Simulation summary

Task: estimate the PET-OMat-S (machine-learned potential) result for MnCuTe2 (P-3m1).
Answer: V/N 21.8 Å³/atom

Q: What does r²SCAN give for Mn2P (P-62m) (ferromagnetic order) (remark: doubtful)?
A: The V/N is 12.0 Å³/atom.
As measured, Mn2P (P-62m) has a volume of 12.26 Å³/atom (diffraction).

Q: What does rigid-ion Morse (force field) give for ZnO ((0001) biaxial strain, ε = +0.75%)?
A: The V/N is 11.7 Å³/atom.
Experimentally, unstrained ZnO (P63mc) has a volume of 11.80 Å³/atom (diffraction).

Q: What does SevenNet-l3i5 (machine-learned potential) give for LaIn2 (Imma)?
A: The V/N is 28.5 Å³/atom.

Task: estimate the Tersoff (force field) result for SiGe (Pmna) ((001) biaxial strain, ε = -2%).
Answer: V/N 20.8 Å³/atom

Q: What does PBE give for Cu2GaAlTe4 (I-4) (+1% biaxial strain in the (001) plane)?
A: The V/N is 29.2 Å³/atom.

Task: estimate the PBE result for PtNi (P4/nmm).
Answer: V/N 13.4 Å³/atom

Task: estimate the PBEsol result for CsKAgInCl6 (I-4m2).
Answer: V/N 27.5 Å³/atom